DFT results

Crystal	Symmetry	System	experiment	Method	Remark	Result
WMoS3Se	P3m1	neutral S-on-Mo antisite (next to 6 S), 36-atom cell, from the pure elements	-	PBE+D3(BJ)	-	defect formation enthalpy ΔHf 5.65 eV
Föppl-structure LiO	-	F_O center, on 1 of 16 sublattice sites	-	GGA-PBEsol	doubtful: it includes the strain energy of another functional's geometry	substitutional energy -1.79 eV
HfZrO4	Pc	N substituting for O (site 4 of 4), 1 in 16	-	GGA-PBE	-	total magnetization of the cell 1 μB; highest spin moment of any atom 0.836 μB
SSeZr	-	2D form	-	GGA-PBE	-	electron band mass 0.38 mₑ
HfN₂Zr	#187	-	-	GGA-PBE	-	density of states within about 0.4 eV of the Fermi energy 0.276 states/eV per atom
B1 ClTl	-	-	ClTl (Pm-3m): volume = 29.68 Å³/atom (diffraction)	MACE-MPA-0 (machine-learned potential)	-	atomic volume 35.0 Å3/atom
Al₃AsSb₂	#115	V_Sb× center (site 3 of 3), simulation box of 24 atoms	-	GGA-PBE	-	mean outward relaxation of the nearest neighbours around the defect -0.246 Å; maximum change in position of a host atom 1.162 Å
SnSSe	C2/m	sheet, 2 layers	-	PBE+D3(BJ)	-	ionisation energy 6.07 eV
As₂Cd₂Sr (0001) surface	#164	film 7.3 angstroms in thickness	-	PBE+D3	-	ionisation energy 4.14 eV
MoSe₄Ta	#8	2D form, 1L	-	r2SCAN+D3(BJ)	-	cleavage energy Ecl 0.48 J m-2
Fe₂PtRu	#123	Au_Ru center, on 1 of 8 sublattice sites	-	GGA-PBEsol	-	a-axis length 3.829 Å; c 3.517 Å; average bond length at the dopant site (12 nearest neighbors) 2.687 Å; change in cell volume per atom 1.164 %
WMoO6	P4cc	Ta substituting for W, 1 in 4	-	GGA-PBEsol	doubtful: the moment doesn't fit the electron count, so bands are partly filled on this k-mesh	total magnetization of the cell 0.538 μB; highest spin moment of any atom 0.058 μB
Ni₃Si	#221	-	-	GGA-PBEsol	-	average vF 1.638 10⁵ m/s
CuNi₂Ru₂ (001) surface	#12	film 10.8 angstroms in thickness	-	GGA-PBEsol	-	density of states within about 0.2 eV of the Fermi energy 1.488 states/eV per atom
Ga5P4Sb	Imm2	(100) surface, 4.0 Å film	-	GGA-PBEsol	-	CBM depth below vacuum 3.62 eV
MoN₂Ta	#164	Cᵢ× center, 36-atom supercell, elemental reference states	-	GGA-PBEsol	-	defect formation enthalpy ΔHf 6.17 eV
Cs₆Cu₂OS	#164	-	-	SevenNet-l3i5 (machine-learned potential)	-	atomic volume 49.2 Å3/atom
AlSb	#216	-	band gap = 1.6 eV (sphalerite, 298 K)	revPBE+D3(BJ)	-	calculated energy band gap 1.29 eV
BRbSe₃	#14	-	volume = 26.77 Å³/atom (diffraction)	GGA-PBEsol	-	atomic volume 26.3 Å3/atom
As₂InTi (112̄0) surface	#156	film 4.2 angstroms in thickness	-	GGA-PBE	-	density of states within about 0.2 eV of the Fermi energy 0.743 states/eV per atom
monoclinic HfO2	P21/c	(010) surface, 10.4 Å film	HfO2 (phase not stated): electron affinity = 2.7 eV	GGA-PBEsol	-	CBM depth below vacuum 1.81 eV
NbW (010) surface	#65	film 18.2 angstroms in thickness	-	WC	doubtful: it includes the strain energy of another functional's geometry	surface energy σ 2.90 J m-2
CdZn5TeS2Se3	Cm	-	-	LDA	-	formation energy -0.63 eV per atom
AlLa₂O₆Sc	#148	-	-	LDA	-	average high-frequency dielectric constant 4.983; isotropically averaged refractive index n(λ → ∞) 2.232; ne − no -0.069
Mg₂N₄SiSn (100) surface	#82	film 11.8 angstroms in thickness	-	GGA-PBEsol	-	surface energy σ 2.91 J m-2
Co₃W (111) surface	#221	film 8.3 angstroms in thickness	-	EAM (force field)	-	surface energy σ 1.69 J m-2
AlInSe₄Tl₂ (100) surface	#121	film 4.0 angstroms in thickness	-	rev-vdW-DF2	-	ionisation energy 5.73 eV
Sb₂SeTe₂	#8	2D form, 1L	-	r2SCAN+rVV10	doubtful	CBM depth below vacuum 4.47 eV
1T-PtSSe	-	-	-	PBE+D3(BJ)	-	density of states within about 0.4 eV of the Fermi energy 0.183 states/eV per atom
TaWMoP3	P3m1	-	-	GGA-PBEsol	-	atomic volume 14.6 Å3/atom
CrMo₃N₄ (112̄0) surface	#187	film 4.2 angstroms in thickness	-	GGA-PBEsol	doubtful	calculated energy band gap 0.00 eV
CrSb₂ (001) surface	#58	film 6.3 angstroms in thickness	-	GGA-PBEsol	not the ground state	density of states within about 0.2 eV of the Fermi energy 0.584 states/eV per atom; spin polarization P close to the Fermi level 0.58 %; highest spin moment of any atom 3.410 μB